Q: What does DFT (r2SCAN) give for BaAg2InSe4 [I-42m]?
A: The volume is 27.4 Å³/atom.

Q: What does DFT (PBEsol) give for the (100) surface of CoGe [Pnma] (5.4 Å film)?
A: The work function is 4.81 eV.

Task: estimate the AM05 result for FeIr3 [Pm-3m].
Answer: density of states within about 0.4 eV of the Fermi level 1.137 states/eV per atom and largest spin moment on one atom 0.001 μB

Q: What does HSE06+D3(BJ) give for Zr2Pt3Se10 [P-3m1]?
A: The density of states within about 0.4 eV of the Fermi level is 0.108 states/eV per atom.

Q: What does DFT (r2SCAN) give for a neutral Al vacancy (site 1 of 2) in InAlO3 [R3] (40-atom cell, from the pure elements)?
A: The formation energy is 13.06 eV.

Task: estimate the hybrid DFT (HSE06) result for MnFe2F8(101) surface [I-42m] (4.3 Å film) (remark: not the ground state).
Answer: surface energy 0.41 J/m2

Task: estimate the DFT (PBEsol) result for HfVO4(100) surface [C2/m] (18.1 Å film).
Answer: largest spin moment on one atom 0.751 μB

Task: estimate the DFT (LDA) result for a neutral astatine vacancy (V(At)) (site 1 of 4) in CdAt3 [C2] (32-atom cell).
Answer: net spin moment of the cell 1 μB and largest spin moment on one atom 0.254 μB

Task: estimate the HSEsol result for YIrZn [Cmcm].
Answer: calculated band gap 0.00 eV

Q: What does DFT (PBEsol) give for Ag2SiS3 [Cmc2_1]?
A: The volume is 20.5 Å³/atom.

Q: What does hybrid DFT (HSE06) give for a film, in (001) orientation, of Fe4Co3 (about 10 Å thick ({100} on the underlying cubic axes))?
A: The magnetic moment is 2.69 μB/atom.

Task: estimate the DFT (PBEsol) result for a film, in (101) orientation, of RuIrCu (about 10 Å thick, with Ni for the outermost Cu).
Answer: density of states within about 0.2 eV of the Fermi level 1.098 states/eV per atom

Q: What does HSEsol give for a neutral scandium vacancy (V(Sc)) (site 1 of 3) in Sc3ZrO6 [P2_1/m] (40-atom cell)?
A: The density of states within about 0.4 eV of the Fermi level is 0.042 states/eV per atom.

Q: What does DFT (r2SCAN) give for NbTa7Mo [Imm2]?
A: The volume is 17.7 Å³/atom.

Task: estimate the DFT (r2SCAN) result for the (100) surface of VTe4 [P4/mcc] (12.7 Å film).
Answer: work function 4.74 eV

Q: What does MS-B86bl give for Ba2AgCu [P2_1/m]?
A: The calculated band gap is 0.00 eV.

Task: estimate the r2SCAN+D3(BJ) result for Sc2In4Te5S3 [Pm].
Answer: density 5.063 g/cm³, mean distance to the nearest neighbour 2.649 Å, lattice constant a 7.152 Å, lattice constant b 4.117 Å, lattice constant c 14.54 Å and β of the conventional cell 100.4 °

Task: estimate the DFT (PBEsol) result for La4Pd3PtSi4 [C2].
Answer: formation energy -1.00 eV/atom

Task: estimate the hybrid DFT (HSE06) result for Cu2CdSiS3Se(010) surface [Cm] (7.7 Å film).
Answer: calculated smallest direct gap 2.650 eV

Q: What does PBEsol+DMFT give for SrMnP [P4/nmm]?
A: The largest lasting moment of a d shell in the paramagnet is 2.046 μB and the largest instantaneous moment of a d shell is 2.677 μB.

Q: What does PET-MAD-S 1.6 (machine-learned potential) give for a lutetium-on-zirconium substitution (Lu(Zr)) in K2PbZrTe4 [P2/m] (1 in 4)?
A: The substitution energy is -1.09 eV.

Q: What does DFT (r2SCAN) give for a neutral indium vacancy (V(In)) (site 2 of 4) in In2SeS [P6_3mc] (48-atom cell, from the pure elements) (remark: doubtful: it includes the strain energy of another functional's geometry)?
A: The formation energy is 3.18 eV.

Task: estimate the DFT (PBEsol) result for Al2AsSb [C2/m].
Answer: lattice constant a 6.520 Å, lattice constant b 3.812 Å and lattice constant c 6.963 Å

Task: estimate the hybrid DFT (HSE06) result for BaSrMgH6 [P3m1].
Answer: calculated band gap 3.83 eV

Task: estimate the DFT (r2SCAN) result for a neutral oxygen vacancy (V(O)) (4-fold site) in BaFeS2O8 [P-3] (36-atom cell).
Answer: net spin moment of the cell 12 μB and largest spin moment on one atom 3.548 μB

Q: What does DFT (r2SCAN) give for the (001) surface of Zr3CoGe2 [Pnma] (15.6 Å film)?
A: The mean distance to the nearest neighbour is 2.537 Å, the distance between the film's outermost nuclei is 14.42 Å and the shortest distance between two atoms is 2.332 Å.

Task: estimate the DFT (PBEsol) result for Ba2PtNi(11-20) surface [R3m] (4.3 Å film).
Answer: calculated band gap 0.00 eV

Q: What does mBEEF give for a barium-on-strontium substitution (Ba(Sr)) (site 1 of 3) in Sr7Au3 [P6_3mc] (3.57% Ba)?
A: The density of states within about 0.4 eV of the Fermi level is 0.790 states/eV per atom.

Q: What does DFT (r2SCAN) give for KBaSb(11-20) surface [P6_3/mmc] (8.9 Å film)?
A: The electron affinity is 2.35 eV.

Task: estimate the DFT (r2SCAN) result for a gold-on-iridium substitution (Au(Ir)) in MoCr4Ir [F-43m] (1 in 4).
Answer: density of states within about 0.4 eV of the Fermi level 0.879 states/eV per atom

Q: What does OFR2 give for anatase (TiO2)?
A: The calculated widest gap near the Fermi level is 2.286 eV and the calculated gap between filled and empty levels is 2.286 eV.
In experiments on it, the band gap is 3.2 eV (anatase).

Q: What does DFT (r2SCAN) give for Li substituting for Ga in Mg14InGa [P4/mmm] (1 in 4)?
A: The substitution energy is 0.38 eV.